Compound, Space group, Case, expt., Method, Remark, Result
LuSe₅, Cmcm, -, -, r²SCAN+D3(BJ), -, lattice constant a 3.858 Å; lattice constant b 14.87 Å; lattice constant c 11.19 Å; density 5.896 g/cm³; mean distance to the nearest neighbour 2.608 Å; shortest distance from Se to its first shell of neighbours 2.409 Å
Ru2CoAgAl6, Amm2, at 15 GPa, -, r²SCAN, -, lattice constant a 4.283 Å; lattice constant b 4.286 Å; lattice constant c 13.86 Å; density 6.928 g/cm³; mean distance to the nearest neighbour 2.487 Å; shortest distance from Ag to its first shell of neighbours 2.514 Å
Zn₄InAlO₇, P6₃/mmc, -2.4% [11̄00] uniaxial strain, "unstrained Zn4InAlO7 ((1,4)-type, P63/mmc): a = 3.277, c = 32.72 Å", r²SCAN, -, lattice constant a 3.201 Å; lattice constant c 32.99 Å; density 5.745 g/cm³; mean distance to the nearest neighbour 1.951 Å; shortest distance from Zn to its first shell of neighbours 1.961 Å; longest distance from Zn to its first shell of neighbours 1.983 Å
Ta2Nb2VC5, R3m, +0.75% biaxial strain in the (0001) plane, -, r²SCAN, -, lattice constant a 3.156 Å; lattice constant c 37.85 Å; density 10.05 g/cm³; mean distance to the nearest neighbour 2.199 Å; shortest distance from Nb to its first shell of neighbours 2.209 Å; longest distance from Nb to its first shell of neighbours 2.264 Å
C16H16N2O4, P-1, -, "a = 6.719, b = 7.694, c = 8.246 Å (single crystal, 173 K, single-crystal X-ray diffraction, on the paper's own axes)", r²SCAN+D3(BJ), -, lattice constant a 6.664 Å; lattice constant b 7.504 Å; lattice constant c 8.081 Å; density 1.461 g/cm³; mean distance to the nearest neighbour 1.142 Å
Bi₃SbV₄O₁₆, P2, ε_biax = +0.8% in the (100) plane, -, r²SCAN, -, lattice constant a 4.986 Å; lattice constant b 12.10 Å; lattice constant c 5.341 Å; density 6.229 g/cm³; mean distance to the nearest neighbour 1.818 Å; shortest distance from V to its first shell of neighbours 1.665 Å
C₄HN₅, P2₁/c, ε_biax = +1.6% in the (010) plane, "C4HN5 (P21/c): a = 6.016, b = 11.217, c = 7.562 Å (single crystal, 200 K, single-crystal X-ray diffraction, on the paper's own axes)", r²SCAN+D3(BJ), -, lattice constant a 6.077 Å; lattice constant b 10.73 Å; lattice constant c 7.634 Å; density 1.594 g/cm³; mean distance to the nearest neighbour 1.196 Å; shortest distance from N to its first shell of neighbours 1.022 Å
CoNiAuAgSn₄, Cm, -, -, PBEsol, -, lattice constant a 12.72 Å; lattice constant b 4.087 Å; lattice constant c 7.087 Å; density 9.736 g/cm³; mean distance to the nearest neighbour 2.593 Å; β of the conventional cell 123.8 °
Ba₂NbMoO₆, Fm3̄m, pressurized to 20 GPa, -, PBEsol, not the ground state, lattice constant a 7.858 Å; density 7.659 g/cm³; mean distance to the nearest neighbour 2.123 Å; shortest distance from Ba to its first shell of neighbours 2.778 Å; longest distance from Ba to its first shell of neighbours 2.778 Å; change in volume -8.261 %
Zn₂SnGeW₂O₁₂, P3̄, -, -, PBEsol, -, lattice constant a 5.006 Å; lattice constant c 8.848 Å; density 7.626 g/cm³; mean distance to the nearest neighbour 1.933 Å
NaRuFeP₂, F222, I4̄m2-type ordering, -, r²SCAN, -, lattice constant a 5.517 Å; lattice constant b 5.518 Å; lattice constant c 9.531 Å; density 5.536 g/cm³; mean distance to the nearest neighbour 2.411 Å
Au₆In₅Bi, R32, +4.5% [11̄00] uniaxial strain, -, r²SCAN, -, lattice constant a 7.743 Å; lattice constant c 16.68 Å; density 11.77 g/cm³; mean distance to the nearest neighbour 2.802 Å; shortest distance from Bi to its first shell of neighbours 2.971 Å; longest distance from Bi to its first shell of neighbours 3.019 Å
CaAuZn2Ge, I4mm, -, -, PBEsol, -, lattice constant a 4.129 Å; lattice constant c 11.08 Å; density 7.742 g/cm³; mean distance to the nearest neighbour 2.645 Å
HgMg5Se4Te2, P3m1, -, -, PBEsol, -, lattice constant a 4.354 Å; lattice constant c 21.08 Å; density 4.286 g/cm³; mean distance to the nearest neighbour 2.611 Å
beta-Si3N4, P63/m, -, "a = 7.608, c = 2.91 Å (β), density = 3.1 g/cm³ (β, ceramic, hot-pressed)", PBEsol, -, lattice constant a 7.627 Å; lattice constant c 2.911 Å; density 3.177 g/cm³; mean distance to the nearest neighbour 1.737 Å; shortest distance from N to its first shell of neighbours 1.734 Å; longest distance from N to its first shell of neighbours 1.741 Å
rhombohedral Bi₂Se₃, R3̄m, -, "a = 4.14, c = 28.6 Å (Sb2Te3 type), density = 7.51 g/cm³ (tetradymite)", HSE06+D3, -, lattice constant a 4.133 Å; lattice constant c 29.51 Å; density 7.471 g/cm³; mean distance to the nearest neighbour 2.885 Å; shortest distance from Bi to its first shell of neighbours 2.839 Å; longest distance from Bi to its first shell of neighbours 3.068 Å